Computed values

compound; space group; case; method; remark; highest-frequency Γ mode without LO–TO splitting [cm-1]; expt.
MgHgZnSe3; P3m1; -3% (11-20) biaxial strain; Hartree-Fock; without LO-TO splitting; 315; -
GaInS2; R3m; -; r2SCAN meta-GGA; without LO-TO splitting; 272; -
Sn3PtS6Se2; P3m1; -1.2% uniaxial deformation along [11-20]; r2SCAN+D3(BJ); without LO-TO splitting; 363; -
Pb2SeTe; Pmm2; -; DFT-LDA; without LO-TO splitting; 95; -
TaGe2; I4/mmm; -; DFT-LDA; without LO-TO splitting; 230; -
MoS3; Imma; +2% biaxial strain in the (001) plane; GFN1-xTB (tight binding); without LO-TO splitting; 407; -
LuScSe2BrCl; Pmm2; -; SevenNet-l3i5+D3(BJ) (machine-learned potential); without LO-TO splitting; 276; -
B2 CoGa; -; +2% strain along [001], no Poisson relaxation; HSE06 hybrid DFT; without LO-TO splitting; 231; -
HgZnSn2Sb4; I-4; under +1.5% shear between [110] and [001]; DFT (PBEsol); without LO-TO splitting; 188; -
mercury selenide (HgSe); P3221; -2.25% uniaxial deformation along [1-100]; HSE06 hybrid DFT; without LO-TO splitting; 237; unstrained HgSe (F-43m): highest zone-centre phonon 133 cm⁻¹ (90 K, Raman scattering)
YPtAuAg; I-4m2; +1% uniaxial deformation along [001]; DFT (PBEsol); without LO-TO splitting; 194; -
silicon (Si); Ia-3; at 4 GPa; WC; without LO-TO splitting; 493; Si (diamond cubic, Fd-3m) at ambient pressure: highest zone-centre phonon 520 cm⁻¹ (single crystal, micro-Raman)
Na2TiTeO6; R3; -2.4% biaxial (0001) strain at constant perpendicular cell length; DFT (PBEsol); without LO-TO splitting; 704; -
BaBi2O4; C2/m; -1.2% biaxial strain in the (100) plane; r2SCAN+D3(BJ); without LO-TO splitting; 661; -
CdHg5S2Se4; P1; -; optPBE-vdW; without LO-TO splitting; 245; -
BaCd2O3; P-3m1; -; DFT (PBEsol); without LO-TO splitting; 433; -